Task: estimate the BEEF-vdW result for hexagonal Ta2Ti3CN4 (space group P-6m2).
Answer: calculated band gap Eg 0.00 eV

Q: What does DFT-HSE06 give for tetragonal Rb2PdF5 (space group P4/mmm) (P = 2.5 GPa)?
A: The calculated band gap Eg is 0.00 eV.

Q: What does r2SCAN+D3(BJ) give for cubic Sr2MgMoO6 (space group Fm-3m)?
A: The calculated band gap Eg is 2.43 eV.
In experiments on Sr2MgMoO6 (I4/m), the band gap is 2.7 eV (powder, diffuse reflectance).

Task: estimate the r2SCAN0 result for tetragonal BeTe (space group P42/mnm).
Answer: calculated band gap Eg 3.48 eV
Measurements on BeTe (F-43m) find a band gap of 2.8 eV (indirect).

Q: What does M05-2X give for monoclinic Ge6S5Te (space group C2/m)?
A: The calculated band gap Eg is 2.25 eV.

Q: What does DFT-PBEsol give for trigonal ScInGaN3 (space group P3m1) (-0.75% [0001] uniaxial strain)?
A: The calculated band gap Eg is 1.59 eV.

Q: What does evGW0@r2SCAN give for orthorhombic CaTiO3 (space group Imma) (keeping the CaSnO3 lattice)?
A: The calculated band gap Eg is 3.87 eV.
As measured, unstrained CaTiO3 (Pnma) has a band gap of 3.62 eV.

Task: estimate the v2-sregTM result for hexagonal KAgF2 (space group P63/mmc).
Answer: calculated band gap Eg 1.63 eV

Q: What does sX-LDA give for tetragonal MgY2ScN (space group P4/mmm)?
A: The calculated band gap Eg is 0.00 eV.

Task: estimate the DFT-PBEsol result for orthorhombic LuAlO3 (space group Imma).
Answer: calculated band gap Eg 4.47 eV

Q: What does r2SCANh give for tetragonal Al2PAs (space group P-4m2) (+1.2% [001] uniaxial strain)?
A: The calculated band gap Eg is 2.00 eV.

Task: estimate the HSE06+D3(BJ) result for HfZrPtSe6 (space group P3m1) (+1.12% shear strain between [11-20] and [1-100]) (remark: doubtful: the gap is so narrow that the bands may be crossed or inverted).
Answer: calculated band gap Eg 0.12 eV

Q: What does r2SCAN+D3(BJ)-ATM give for TaTi2Mo3Al2 (space group C2)?
A: The calculated band gap Eg is 0.00 eV.

Task: estimate the sX-LDA result for orthorhombic HfZr2TiN4 (space group Pmmm).
Answer: calculated band gap Eg 0.00 eV

Task: estimate the DFT-HSE06 result for LaYPt2 (space group Amm2) (-0.8% biaxial strain in the (001) plane).
Answer: calculated band gap Eg 0.00 eV

Q: What does DFT-HSE06 give for cubic Hf4N (space group Pm-3m) (-2.25% [001] uniaxial strain)?
A: The calculated band gap Eg is 0.00 eV.